DFT-PBE gives ordered Mg₀.₈Zn₀.₁Cd₀.₁O in P2/m an atomic volume of 10 Å³/atom. DFT-PBE predicts that CaPbTe₂ in R3̄m (remark: doubtful: it includes the strain energy of another functional's geometry) has an E_f of -1.0 eV per atom. DFT-PBEsol gives the (100) surface of PbGeSSe in Pmn21 (8.0 Å film) an EA of 3.8 eV. DFT-PBE predicts that a (111)-oriented surface of Au (slab thickness = 7.1 Å) has a workfunction of 5.1 eV. In the lab, the (111) surface of Au (Fm-3m) shows a work function of 5.3 eV (single crystal, (111) face). PBE+D3(BJ) gives an isolated sheet of SnMoSSe₃ in Cm (thickness of 2 layers) (remark: doubtful) a density of states within about 0.2 eV of the Fermi energy of 0.390 states/eV per atom. DFT-PBE predicts that Be₁₆SbTe₁₅ in I4̄3m has a calculated largest spacing between adjacent energy levels near the Fermi level of 2.776 eV and a calculated HOMO-LUMO energy gap ΔE_HL of 0.000 eV. PBE+rVV10L gives a (100)-oriented surface of SrPd₂As₂ in I4/mmm (slab thickness = 4.4 Å) a workfunction of 3.9 eV. PBE+D3(BJ) gives a (112̄0)-oriented surface of wurtzite BP (slab thickness = 9.5 Å) an IP of 5.5 eV. PBE+D3(BJ) predicts that ordered Sn₀.₅Ge₀.₅Se₀.₅S₁.₅ in Pm has a density ρ of 4.666 g/cc, a mean nearest-neighbor separation of 2.488 Å, an a-axis length of 5.847 Å, a unit-cell parameter b of 3.586 Å, a c lattice constant of 6.221 Å and an angle between the a and c axes of the conventional cell of 90.49 deg. DFT-HSE06 gives a neutral Sn-on-Se antisite in a sheet of SnSe2 (under +1.5% of biaxial strain in its plane, 36-atom cell) a calculated HOMO-LUMO energy gap ΔE_HL of 0.751 eV. SevenNet-l3i5 (machine-learned potential) gives a (110)-oriented surface of ordered Mg₀.₈Zn₀.₂O in I4/m (slab thickness = 18.9 Å) a γ_surf of 1.4 J m-2. r²SCAN+rVV10 gives a (112̄0)-oriented surface of VWCN in R3m (slab thickness = 6.0 Å) a workfunction of 4.4 eV. DFT (LDA) gives a (111)-oriented surface of LaB₆ in Pm3̄m (slab thickness = 11.9 Å) a workfunction of 4.3 eV. Experiment gives it a work function of 2.8 eV (single crystal, (111) face, 300 K, field-emission retarding potential). BLYP gives Li substituting for Mg in MgZnGe2O6 in R3 (1 in 4) a total spin magnetic moment of the cell of 0.996 μB and a maximum spin magnetic moment on a single atom of 0.064 μB. SevenNet-0 (machine-learned potential) predicts that HfZrGe2O8 in P2 has an E_f of -2.5 eV per atom. rev-vdW-DF2 predicts that a (111) thin film of PdAl₂ (around 14 angstroms thick, outermost aluminum swapped out for cadmium) has a workfunction of 3.9 eV. DFT (LDA) predicts that a (110)-oriented surface of Li₂AgSn in Fm3̄m (slab thickness = 6.7 Å) has a mean nearest-neighbor separation of 2.668 Å, a slab thickness d between the centres of the outermost atoms of 4.871 Å and a smallest interatomic separation of 2.546 Å. DFT-r2SCAN gives a neutral zirconium vacancy in ordered BaZr₀.₅Ti₀.₅O₃ in Fm3̄m (40-site supercell) a mean radial displacement of the defect's first coordination shell (positive outward) of 0.116 Å and a maximum change in position of a host atom of 0.117 Å. DFT (LDA) gives an isolated sheet of ordered In₀.₅Ga₀.₅Se₀.₅Te₀.₅ in Cm (1 layer thick) a calculated smallest direct gap of 1.179 eV. DFT-PBEsol predicts that a (0001)-oriented surface of hcp In (slab thickness = 10.5 Å) has a workfunction of 3.8 eV. In experiments on In (I4/mmm), the work function is 4.1 eV (approximate). DFT-PBEsol gives the (100) surface of MgZnF4 in P-421m (7.1 Å film) a calculated band gap E_g of 4.8 eV. GFN1-xTB (tight binding) predicts that ordered Si₀.₈₇₅Ge₀.₁₂₅ in P4̄3m has an atomic volume of 22 Å³/atom. DFT-PBEsol predicts that MnP-type FeP in Pnma (remark: not the ground state) has a density of states within about 0.2 eV of the Fermi energy of 0.454 states/eV per atom, a spin polarization P close to the Fermi level of -41.09 % and a maximum spin magnetic moment on a single atom of 0.376 μB. Experimentally, it has an ordered moment of 0.4 μB (for Fe, roughly, by neutron diffraction). DFT-PBEsol gives a (112̄0)-oriented surface of B₂NP in R3m (slab thickness = 8.7 Å) an IP of 4.8 eV.